Benchmark for K3Ag2F7 (Ccce)

Volume: calculated: r2SCAN 16.86 Å³/atom | measured: 17.08 Å³/atom (293 K, diffraction)